Simulation summary

[GGA-PBEsol] MAX-phase CGaTi2: DOS within ~0.2 eV of EF = 0.332 states/eV per atom
[GGA-PBE] AgCCd2Cl in Imma, Ima2 order: longitudinal wave speed cL in a polycrystal = 3.853 km/s, S-wave velocity of the polycrystalline material = 1.838 km/s, Debye temperature from elastic constants = 230.8 K
[PET-OMat-S (machine-learned potential)] AsCu2GeP in P4mm: frequency of the lowest Γ-point optical mode (negative values denote imaginary frequencies) = 54.38 cm⁻¹
[GGA-PBEsol] proustite silver thioarsenite, -3% uniaxial strain along [0001]: mean atomic volume = 20 A^3/atom [lab value: unstrained Ag3AsS3 (R3c): volume = 21.03 Å³/atom (300 K, diffraction)]
[SevenNet-0 (machine-learned potential)] InGa3P2Sb2 in R3m: C44 = 16.34 GPa, Voigt-Reuss-Hill Poisson ratio ν_VRH = 0.321, empirically estimated Vickers hardness = 2.864 GPa, longitudinal wave speed cL in a polycrystal = 3.835 km/s, S-wave velocity of the polycrystalline material = 1.968 km/s, Debye temperature from elastic constants = 219.6 K
[GGA-PBEsol] dimolybdenum nitride in R-3m, -2.25% biaxial strain in the (0001) plane, other dimensions held: DOS within ~0.2 eV of EF = 0.545 states/eV per atom, average vF = 4.218 10⁵ m/s
[LAK] Si6Ta2Zr in C222, -0.8% biaxial strain in the (010) plane: DOS within ~0.2 eV of EF = 0.200 states/eV per atom
[MACE-MPA-0 (machine-learned potential)] KScSn2O6 in P4/mmm: mean atomic volume = 13 A^3/atom
[DFT-LDA] 10H-zinc sulphide, -0.8% biaxial strain in the (0001) plane: hole effective mass (harmonic mean over directions) = 0.414 m_0 [lab value: unstrained ZnS (phase not stated): hole mass = 0.58 m_e]
[PET-OMat-S (machine-learned potential)] Ge3Ni2Pt4 in Amm2: Voigt–Reuss–Hill shear modulus = 37.97 GPa, VRH-averaged elastic modulus E = 106.1 GPa
[PET-OMat-S (machine-learned potential)] HfN4NbTiW in P2/m: enthalpy of formation = -1.1 eV/atom
[r2SCAN+D4] tetragonal lanthanum dicarbide in I4/mmm, at 6 GPa: DOS within ~0.2 eV of EF = 0.305 states/eV per atom, average vF = 7.913 10⁵ m/s
[PBE+D3(BJ)] HfSSe in P2/m: enthalpy of formation = -1.5 eV/atom
[PW91] GaS, sheet, +1% uniaxial strain in its plane, at right angles to a shortest lattice vector: calculated direct gap Eg,dir = 2.311 eV
[SevenNet-0 (machine-learned potential)] ordered Sn0.25Si0.75 in Cm: mean atomic volume = 23 A^3/atom
[r2SCAN meta-GGA] LiGaTe2, sheet, on the lattice of InGaTe2: calculated band gap = 0.0 eV